DFT results

* ordered W1.5Mo0.5TaAl in Pm: LDA density of electronic states g(E) within roughly 0.2 eV on either side of the Fermi level 0.562 states/eV per atom
* Nb2MoWSe8 in Pm, +2% biaxial strain in the (001) plane, other dimensions held: r2SCAN+D3(BJ) (remark: doubtful: the cells may differ in a second way, such as a distortion that only some of them made, so their differences needn't come from the stated change) density of electronic states g(E) within roughly 0.4 eV on either side of the Fermi level 0.403 states/eV per atom
* RbKMoCl4Br2 in C2, +1.2% uniaxial strain along [001]: r2SCAN calculated bandgap energy 0.1 eV
* LiSb3O8 in P21/c: PBEsol cell volume per atom 11 Å^3/atom
* AlAuB4 (aluminum gold boride) in P6/mmm, pressurized to 3 GPa: PBEsol calculated bandgap energy 0.0 eV
* Mo-Co-Cu compound Mo3Co3Cu in R3m, pressurized to 16 GPa: r2SCAN density of electronic states g(E) within roughly 0.2 eV on either side of the Fermi level 0.716 states/eV per atom, near-E_F spin polarization -17.56 %, largest local magnetic moment (spin contribution) 1.629 Bohr magnetons
* Mn-Co-Pd compound MnCo3Pd in Imm2: v2-sregTM density of electronic states g(E) within roughly 0.2 eV on either side of the Fermi level 1.194 states/eV per atom, near-E_F spin polarization -15.31 %, largest local magnetic moment (spin contribution) 1.788 Bohr magnetons
* ordered Cu3VS2Te0.5Se1.5 in Cm, (001) biaxial strain, ε = -0.5%: GLLB-SC calculated bandgap energy 1.3 eV
* Ag2GeS3 in Cmc21, (100) biaxial strain, ε = +1.6%: r2SCAN cell volume per atom 23 Å^3/atom; vs lab value: unstrained Ag2GeS3 (Cmc21): volume 22.06 Å³/atom (diffraction)
* Sc-V-Ir compound ScVIr6 in P4/mmm, shear strain of +1.5% between the [100] and [001] directions: PET-OMat-S (machine-learned potential) E(ε) − E(0) 2.197 meV per atom, shear stress σ_s 3.175 GPa
* Sr2IrInO6 (strontium iridium indium oxide) in C2/m, (001) biaxial strain, ε = +0.75%: HSE06 largest local magnetic moment (spin contribution) 1.263 Bohr magnetons
* Ag2O3 in Fdd2, +2% biaxial strain in the (100) plane, other dimensions held: r2SCAN electron effective mass 0.88 m_e
* MgAg2SnS4 (magnesium silver tin sulfide) in P-42m: r2SCAN electron effective mass 0.20 m_e
* LaIrPdSb2 (lanthanum iridium palladium antimonide) in P4/nmm: LDA density of electronic states g(E) within roughly 0.2 eV on either side of the Fermi level 0.421 states/eV per atom
* PtTi3S4Te4 in P2/m: rev-vdW-DF2 cell volume per atom 23 Å^3/atom
* elpasolite AlLiK2H6: PBEsol heat of formation -0.3 eV per atom
* CaTiO3 (calcium titanium oxide) in I4/m: PBEsol (remark: doubtful) m_h* (harmonic average over directions) 3.953 m_e
* NiCs2TeO6 in P-3m1, at the lattice parameters of Cs2PdTeO6: PET-OMAD-S (machine-learned potential) stiffness matrix element C44 9.60 GPa, ν_VRH 0.247, longitudinal sound velocity v_l (polycrystalline) 3.333 km s⁻¹, aggregate shear-wave velocity V_S 1.931 km s⁻¹, elastic Debye temperature θ_D 238.2 K
* SnHf4S5Se5 in P3m1: SevenNet-0+D3(BJ) (machine-learned potential) isotropic shear modulus μ (Hill approximation) 21.58 GPa, modulus of elasticity (Hill average) 54.59 GPa, stiffness matrix element C11 113.3 GPa, stiffness matrix element C12 35.73 GPa, stiffness matrix element C13 15.34 GPa, stiffness matrix element C33 40.26 GPa
* Mn-V-Cr compound MnV5Cr2 in I4/mmm: HSE06 density of electronic states g(E) within roughly 0.2 eV on either side of the Fermi level 0.836 states/eV per atom
* Ni2WTaHf2Si6 in Cm: MS0 (remark: doubtful: it includes the strain energy of another functional's geometry) heat of formation -0.2 eV per atom
* MnSn2TaO8 in Cmmm: r2SCAN magnetic moment per atom 0.3 μB/atom
* GaAlS3 (gallium aluminum sulfide) in Cmc21, (010) biaxial strain, ε = -1.5%: HSE06+D3 maximum first-shell bond length around aluminum 2.460 angstrom, perpendicular strain ε_⊥ along the (010) normal 0.993 %
* ordered Ba0.5Sr0.5HgP in P-3m1: MS2 cell volume per atom 27 Å^3/atom
* Sn2In2Te5 (tin indium telluride) in P-3m1, P-3m1-type order, 0% pairs of dissimilar atoms: MACE-MPA-0 (machine-learned potential) (remark: doubtful: it includes the strain energy of another functional's geometry) E − E(P-3m1 order, 29% unlike pairs) 2.461 meV per atom
* Rh-Pt-Ni compound Rh5PtNi4 in P3m1, under uniaxial strain of -3.6% in the [0001] direction: r2SCAN (remark: doubtful) cell volume per atom 13 Å^3/atom
* MgCoFe2B (magnesium cobalt iron boride) in P4/mmm: r2SCAN+SOC magnetic moment per atom 1.2 μB/atom
* CaWMnP2 (calcium tungsten manganese phosphide) in I-4m2: MS-PBEl (remark: doubtful: it includes the strain energy of another functional's geometry) heat of formation -0.5 eV per atom
* Cr-Co compound CrCo in R-3m: r2SCAN cell volume per atom 11 Å^3/atom
* LuSr2SbO6 in C2/m: r2SCAN calculated minimum direct band gap 4.550 eV
* Sc2MnTiO6 in R3: r2SCANh largest local magnetic moment (spin contribution) 4.504 Bohr magnetons
* Nb3CrAl2Si2 in P3m1: MS0 cell volume per atom 17 Å^3/atom